Simulation summary

[SevenNet-0 (machine-learned potential)] Ir4CuAl3 (Pmmm): E_form = -0.7 eV per atom
[GGA-PBEsol] rhombohedral HfS7SeSn3 (R3m), -0.8% biaxial strain parallel to (0001): average volume per atom = 23 Å3/atom
[AM05] rhombohedral Bi2CaO6Ti (R3), under 4 GPa: electron band mass = 1.35 m0
[PET-OMAD-S (machine-learned potential)] hexagonal CsPZn (P-6m2), -2.4% [1-100] uniaxial strain, lateral dimensions fixed: ΔE vs. the undeformed cell = 4.853 meV per atom, axial stress under uniaxial loading (tensile positive) = -2.436 GPa
[PET-OMat-S (machine-learned potential)] cubic AgRu (Pm-3m): E_form = 0.9 eV per atom
[LDA] tetragonal AlMoTi2 (P4/mmm): average volume per atom = 15 Å3/atom
[PBEsol+D3] monoclinic Ag2S4SiZn (Pc), under 6 GPa: electron band mass = 0.21 m0
[LAK] cubic NTa, under 5 GPa: density of states within about 0.2 eV of the Fermi energy = 0.402 states/eV per atom, avg. Fermi velocity v_F = 10.13 10⁵ m/s
[PET-OMat-S (machine-learned potential)] tetragonal MoNb5Sn2 (P-4m2), -2% biaxial strain parallel to (001): ΔE vs. the undeformed cell = 13.79 meV per atom, mean in-plane stress σ_∥ (positive = tensile) = -6.605 GPa
[r2SCAN+D3(BJ)] monoclinic C6H8As2 (P21/c), under 4 GPa: average volume per atom = 9 Å3/atom
[LDA] K2NiF4-type Ca2GeO4 (I4/mmm), -0.75% biaxial strain parallel to (100): reciprocal of the direction-averaged inverse hole effective mass = 1.217 m0
[HSE] monoclinic Si5Te6 (C2/m), in the Si5Se6 lattice: calculated E_g = 0.0 eV
[TASK] Rb2CsNbO4 (I-42m), +4.5% shear strain between [001] and [100]: electron band mass = 2.75 m0
[CHGNet 0.3.0+D3(BJ) (machine-learned potential)] monoclinic C6Cl4O2 (P21/c), +1.5% biaxial strain parallel to (001) (remark: doubtful: it relaxed to a cell whose proportions differ from the given one's by over 8%): average volume per atom = 16 Å3/atom [expt.: unstrained C6Cl4O2 (P21/c): volume 17.01 Å³/atom (100 K, diffraction)]
[HSE06+D3(BJ)] orthorhombic HRhS2 (Pmn21): photon energy at which the absorption coefficient reaches 10 μm⁻¹ = 1.927 eV, reflectance at 589 nm = 42.58 %, real part of the complex refractive index at 589 nm = 4.597, k at 589 nm = 0.836, real part of the complex refractive index at 193 nm = 1.728, k at 193 nm = 1.326
[r²SCAN] Y2Ni2Zn (Immm), +1.5% shear strain between [100] and [010]: average nearest-neighbour interatomic distance = 2.614 Å, min. Y–1NN distance = 2.806 Å, d_max from Y to its first coordination shell = 3.514 Å
[HSE06+D3] trigonal Hf2S2Se8Sn3 (P3m1), +4.5% biaxial strain parallel to (0001): calculated E_g = 1.3 eV
[PBEsol+DMFT] HfFeH (Pmma): largest screened d-shell local moment in the paramagnetic phase = 0.699 μB, max. instantaneous d moment = 1.761 μB, mass enhancement factor = 2.102
[LDA] Ag7Pb (Fm-3m): E_form = 0.1 eV per atom
[GGA-PBEsol] tetragonal CoPt5Si3 (I-4m2): bulk modulus B_0 = 231 GPa
[HSE] tetragonal Ga2TaZn (P4/mmm) (remark: doubtful: it includes the strain energy of another functional's geometry): E_form = -0.1 eV per atom
[GGA-PBEsol] cubic Be5Fe (F-43m), +3% [001] uniaxial strain, lateral dimensions fixed: ΔE vs. the undeformed cell = 6.221 meV per atom, axial stress under uniaxial loading (tensile positive) = 8.102 GPa
[MACE-MPA-0 (machine-learned potential)] tetragonal Al7Ni3Pt2Rh2 (P4/mmm): bulk modulus B_0 = 187 GPa
[GGA-PBEsol] monoclinic Co3FeNi6Pd4 (Pm): density of states within about 0.4 eV of the Fermi energy = 1.261 states/eV per atom, spin polarization ratio near the Fermi energy = -64.50 %, largest on-site spin moment = 2.832 μB
[PET-OMat-S (machine-learned potential)] Al8N4P2SbAs (Cm): lowest optical phonon frequency at Γ (imaginary shown as negative) = -74.45 1/cm
[AM05] rhombohedral C2LiNiO6 (R-3): density of states within about 0.2 eV of the Fermi energy = 0.458 states/eV per atom, spin polarization ratio near the Fermi energy = 99.99 %, largest on-site spin moment = 0.828 μB
[GGA-PBEsol] rhombohedral PoY (R-3m): E_form = -1.0 eV per atom
[LDA (VWN)] fcc Pt: density of states within about 0.2 eV of the Fermi energy = 1.768 states/eV per atom, avg. Fermi velocity v_F = 4.383 10⁵ m/s
[rVV10] Sn4SeS5Te2 (P1): average volume per atom = 27 Å3/atom
[mBEEF] Hg4SrAs2 (R-3m): density of states within about 0.2 eV of the Fermi energy = 0.274 states/eV per atom
[GGA-PBEsol] SnGe12Si (R3m): E_form = 0.0 eV per atom
[HSE] trigonal Cd6S2SeTe3 (P3m1): calculated E_g (direct) = 0.959 eV